rock-salt TiN (Fm-3m), -0.5% uniaxial strain along [110] by GFN1-xTB (tight binding) => lowest optical phonon at the zone centre (negative if imaginary) 284.9 cm⁻¹
LiPd (P6̄m2), +1.5% biaxial strain parallel to (101̄0) by DFT-PBEsol => lattice constant c 4.205 Å, density 6.845 g/cm³, mean distance to the nearest neighbour 2.627 Å, shortest distance from Pd to its first shell of neighbours 2.627 Å, longest distance from Pd to its first shell of neighbours 2.783 Å, strain normal to the (10-10) plane -0.990 % [measured: unstrained LiPd (P-6m2): a = 2.767, c = 4.149 Å (diffraction)]
Si₅Sn (P3m1), using the GeSi₅ cell parameters by PET-OMAD-S (machine-learned potential) => bulk modulus 106 GPa
fcc calcium metal, -3% [001] uniaxial strain, lateral dimensions fixed by DFT-PBE => mean distance to the nearest neighbour 3.851 Å, shortest distance from Ca to its first shell of neighbours 3.851 Å, longest distance from Ca to its first shell of neighbours 3.909 Å